First-principles data

Compound & Symmetry & Functional & Result & measured \\
\hline
InRu$_5$Y$_2$B$_2$ & P4/mbm & DFT (r2SCAN) & electron occupation of the 5p subshell per indium atom 2.2; mean energy of the filled indium 5p states measured from the Fermi level -2.78 eV; electron occupation of the 2p subshell per boron atom 2.3; mean energy of the filled boron 2p states measured from the Fermi level -3.60 eV & - \\
Ga$_3$NaTe$_5$ & R32 & r2SCAN+rVV10 & mean atomic volume 30.6 Å^3/atom & volume 30.28 Å³/atom (diffraction) \\
Zn$_3$Pt$_2$ & C2/m & DFT (r2SCAN) & volume-normalised absorption cross-section of a small spherical particle in water over 400–700 nm 21 μm²/μm³; volume-normalised absorption cross-section of a small spherical particle in water over 700–1350 nm 5.7 μm²/μm³ & - \\
cobalt phosphoselenide & P2$_1$/c & DFT (r2SCAN) & electron effective mass 1.00 m0 & - \\
Ga$_2$NiTi$_3$ & P4/mmm & DFT (r2SCAN) & unscreened plasma frequency 3.42 eV; r.m.s. Fermi speed 3.08 ×10⁵ m/s; resistivity–mean free path product (ρλ) 14.3 ×10⁻¹⁶ Ω m²; minimum plasma frequency 2.17 eV; maximum Drude plasma frequency 3.89 eV; resistivity scaling figure of merit ρλ for the best axis 11.2 ×10⁻¹⁶ Ω m² & - \\
SnCu$_2$Sr$_2$ & C2/c & DFT (r2SCAN) & L* value 79; CIELAB red-green coordinate a* -1; b* coordinate in CIELAB colour space 7; colour coordinate C* (CIELAB) 7 & - \\
ErRu2Ge2 & I4/mmm & DFT (r2SCAN) & K$_0$ 152 GPa & - \\
TaRu$_2$Ge & I4/mmm & DFT (r2SCAN) & average Bader volume of Ru 16.2 Å³; average Bader volume of Ta 12.5 Å³; average Bader volume of Ge 13.6 Å³ & - \\